DFT results

1. KHTe in P1: HISS (remark: doubtful) cell volume per atom 29.7 Å^3/atom
2. niobium dioxide in R3m: vdW-DF-cx D(E) averaged from about 0.2 eV below to about 0.2 eV above E_F 0.814 states/eV per atom, mean Fermi velocity ⟨v_F⟩ 2.153 10⁵ m/s
3. Hf3Ti2CN4 in P-6m2: GGA-PBEsol D(E) averaged from about 0.2 eV below to about 0.2 eV above E_F 0.749 states/eV per atom, second-order elastic constant C11 448.0 GPa, second-order elastic constant C12 150.6 GPa, second-order elastic constant C13 90.84 GPa, second-order elastic constant C33 672.2 GPa, second-order elastic constant C44 -14.46 GPa
4. LaRbO2 in P6_3/mmc, at the lattice parameters of KLaO2: GGA-PBEsol (remark: without LO-TO splitting) highest phonon wavenumber at q = 0 (without LO–TO splitting) 441 cm⁻¹
5. barium monoxide in P6_3/mmc: GGA-PBEsol (remark: doubtful: two programs disagree under PBEsol) mean phonon thermal conductivity κ_ph at a temperature of 300 K 6.338 W m-1 K-1, phonon thermal conductivity perpendicular to the c-axis at 300 K 5.481 W m-1 K-1, c-axis phonon thermal conductivity κ_ph at T = 300 K 8.052 W m-1 K-1, isotopically pure lattice thermal conductivity κ_pure at 300 K, averaged over x, y and z 6.354 W m-1 K-1 [expt.: BaO (Fm-3m): thermal conductivity = 3 W/(m K) (300 K, experimental value quoted from Landolt-Börnstein), thermal conductivity = 2.3 W/(m K) (300 K)]
6. TiAgNaRb2S4 in C222, at the lattice parameters of Rb2NaAgTiSe4: HSE computed direct band gap 2.941 eV
7. ZrSi2 in Cmcm, -3% biaxial strain in the (001) plane: r²SCAN maximum first-shell Zr–neighbour separation r_max 2.888 Å, lattice strain perpendicular to the (001) planes 1.665 %
8. SnIrMn2 in F-43m: HSE (remark: not the ground state) D(E) averaged from about 0.2 eV below to about 0.2 eV above E_F 0.151 states/eV per atom, spin polarization near the Fermi level 90.55 %, G_Hill 41.26 GPa, E_VRH 113.2 GPa, second-order elastic constant C11 158.2 GPa, second-order elastic constant C12 140.7 GPa
9. Al4Ni3Ag in Cmmm: SevenNet-l3i5 (machine-learned potential) (remark: doubtful: it relaxed to a cell whose proportions differ from the given one's by over 8%; without LO-TO splitting) highest phonon wavenumber at q = 0 (without LO–TO splitting) 332 cm⁻¹
10. beta-arsenic tritelluride in R-3m, uniaxial [0001] strain of -4.5%: HISS computed band gap E_g 0.36 eV [expt.: unstrained As2Te3 (C2/m): band gap = 0.43 eV]
11. calcium metavanadate in C2/m: RPA@r2SCAN (remark: doubtful: it includes the strain energy of another functional's geometry) E_form -2.66 eV per atom [expt.: formation enthalpy = -2329.3 kJ/mol, or -2.6824 eV/atom (single crystal, 298 K)]
12. t-hafnia, -3.6% biaxial strain parallel to (001), zero out-of-plane strain: r²SCAN computed band gap E_g 5.19 eV [expt.: unstrained HfO2 (phase not stated): band gap = 5.9 eV]
13. LiKO in I4/mmm: HSE cell volume per atom 19.8 Å^3/atom
14. Na2PbBr4 in Cmmm: PET-OMAD-S (machine-learned potential) (remark: without LO-TO splitting) highest phonon wavenumber at q = 0 (without LO–TO splitting) 166 cm⁻¹
15. CuK3O2 in Ibam: GGA-PBEsol (remark: without LO-TO splitting) highest phonon wavenumber at q = 0 (without LO–TO splitting) 528 cm⁻¹
16. In5PdCa in P4/mmm: PET-OMat-S (machine-learned potential) (remark: without LO-TO splitting) highest phonon wavenumber at q = 0 (without LO–TO splitting) 179 cm⁻¹
17. Sr6S5 in C2/m: r²SCAN cell volume per atom 30.1 Å^3/atom
18. SnMgNa2Te4 in P2/m: SCAN+rVV10 (remark: doubtful: it includes the strain energy of another functional's geometry) E_form -0.67 eV per atom
19. manganese(II) selenide in Cmc2_1: GAM magnetic moment per atom 0.00 Bohr magnetons per atom
20. TiAg3F7 in Cm: HSE (remark: without LO-TO splitting) highest phonon wavenumber at q = 0 (without LO–TO splitting) 562 cm⁻¹
21. BaOsAsO6 in P312: GGA-PBEsol (remark: not the ground state; doubtful: two programs disagree under PBEsol) D(E) averaged from about 0.2 eV below to about 0.2 eV above E_F 0.617 states/eV per atom, largest on-site spin moment 0.725 μ_B
22. Al2Se5 in I4/m, -2% uniaxial strain along [100]: evGW0@r2SCAN computed band gap E_g 2.67 eV
23. HgAg2SiS2Se2 in Fmm2: mTASK orientationally averaged effective hole mass (harmonic average) 0.726 m0
24. ZnLi2Br3Cl in Cm: PET-OMAD-S+D3(BJ) (machine-learned potential) cell volume per atom 23.8 Å^3/atom
25. ScGa5InSb7 in R3m, at the lattice parameters of InGa5AlSb7: GAM computed band gap E_g 0.00 eV
26. ZnMgO2 in P-4m2, -4.5% isotropic strain within the (001) plane: PBEsol on HSE06 bands with spin–orbit coupling directionally averaged electron mobility at 300 K 175.2 cm²/Vs, average electron mobility in the strained plane at 300 K 176.1 cm²/Vs, μ_n (300 K, normal to strain plane) 173.4 cm²/Vs
27. Ag2Tl2Rb3CsTe4 in Pm, at the lattice parameters of CsRb3Tl2In2Te4: PET-OMat-S (machine-learned potential) (remark: without LO-TO splitting) highest phonon wavenumber at q = 0 (without LO–TO splitting) 126 cm⁻¹
28. Hg6ZnS2Se5 in R3m: r²SCAN cell volume per atom 27.5 Å^3/atom
29. Ca2SSe in P4/mmm: GGA-PBEsol computed band gap E_g 1.99 eV
30. PtTiSi in F-43m: r²SCAN volumetric mass density 8.898 g cm⁻³, average nearest-neighbor distance 2.542 Å, cell length a 5.871 Å, average distance from the Si site to its 4 nearest neighbors 2.542 Å
31. Ga5P4Sb in R3m: vdW-DF-cx (remark: doubtful: it includes the strain energy of another functional's geometry) E_form -0.29 eV per atom
32. WVNb in P-3m1: TM cell volume per atom 15.6 Å^3/atom